- platinum(II) sulfate (Im-3m, No. 229): r2SCAN shear modulus of elasticity 13 GPa, elastic modulus (E) 36 GPa
- In2Mg2BaN4 (P4_2/m, No. 84): r2SCAN calculated minimum vertical gap between the valence and conduction bands 1.18 eV
- FeCo2Pd2Pt (Cmmm): PBEsol+DMFT at 600 K with a fixed double counting, paramagnetic paramagnetic DMFT band gap 0.0 eV, largest DMFT instantaneous on-site magnetic moment (z component) 3.01 Bohr magnetons, maximum single-axis long-lived local moment of the paramagnetic phase from DMFT 2.86 Bohr magnetons
- PtCuSe2 (Pmmm, No. 47): r²SCAN+rVV10 volume per atom 21.1 Å^3/atom
- AlGeO3 (P-31m, No. 162): HSE06 calculated minimum vertical gap between the valence and conduction bands 5.04 eV
- SnHg2Cu2Se5 (C2, No. 5): r²SCAN+rVV10 formation energy -0.30 eV per atom
- wurtzite-stannite copper magnesium tin sulfide: AMSET (on r²SCAN's bands) electron mobility (μe) of the cell's absorber 479.9 cm² V⁻¹ s⁻¹, hole drift mobility in the PV cell 34.4 cm² V⁻¹ s⁻¹
- Bi4Li2Se7 (R-3m, No. 166): r²SCAN+rVV10 mass per unit volume 6.78 g/cm³, signed distance to the hull of all other phases (positive above) 54 meV atom⁻¹, cohesive energy 3.11 eV per atom, total density of states (TDOS) at EF 0.05 per eV per atom
- Tc2NaKO6 (P4/mmm, No. 123): a learned potential, on a structure that the potential relaxed and DFT didn't equilibrium volume V0 from ML force field relaxation only (no DFT relaxation) 11.29 Å^3/atom, MLFF formation energy E_form of the MLFF-optimised structure without DFT re-optimisation -1.676 eV per atom, MLIP energy above competing phases (MLIP-relaxed structure, no DFT relaxation) 24 meV atom⁻¹
- Mn3Th2Si (R-3m, No. 166): r2SCAN volume per atom 19.7 Å^3/atom
- CoMnO4H (Pc, No. 7): r²SCAN+rVV10 mass per unit volume 5.47 g/cm³, signed distance to the hull of all other phases (positive above) 29 meV atom⁻¹, cohesive energy 4.77 eV per atom
- WFeO4Cl (P4/nmm, No. 129): r²SCAN+U+rVV10, by a search for non-collinear orders net magnetic moment (non-collinear calculation) 0.00 μB per formula unit
- GaMn4KSe2 (P4/mmm, No. 123): HSE06 calculated bandgap energy 0.61 eV
- Li4NiCuN2 (P-3m1), u: 8.9, double counting: fixed, bands: r2scan, kelvin: 600: r²SCAN+DMFT at 600 K with U = 8.9 eV and a fixed double counting, paramagnetic maximum single-axis long-lived local moment of the paramagnetic phase from DMFT 0.75 Bohr magnetons, largest DMFT instantaneous on-site magnetic moment (z component) 1.08 Bohr magnetons
- NiFe3 (P4/mmm, No. 123): r2SCAN mass per unit volume 8.11 g/cm³, signed distance to the hull of all other phases (positive above) 25 meV atom⁻¹, cohesive energy 4.70 eV per atom, total density of states (TDOS) at EF 0.56 per eV per atom
- CuNiGeO4 (Imma): r²SCAN+U mass per unit volume 6.05 g/cm³, signed distance to the hull of all other phases (positive above) 48 meV atom⁻¹
- AlBi2O5 (P-1, No. 2): r²SCAN+rVV10 formation energy -1.87 eV per atom
- InCsI4 (P2_1/c, No. 14): HSEsol volume per atom 46.6 Å^3/atom [expt.: volume 47.41 Å³/atom (diffraction)]
- BaCo2RuO5 (R-3m): r²SCAN+U volume per atom 13.0 Å^3/atom
- TcLiN2 (R3m, No. 160): r2SCAN net magnetic moment μ 0.00 μB per atom
- Fe2MnV4 (P4/mmm, No. 123): r2SCAN volume per atom 12.8 Å^3/atom
- Hf2MnCaSe6 (P312, No. 149): r2SCAN volume per atom 26.8 Å^3/atom
- Tc2SnO6 (P4_2/mnm, No. 136): HSE06 volume per atom 11.3 Å^3/atom
- Cu5O4F (P1, No. 1): r2SCAN net magnetic moment μ 0.00 μB per atom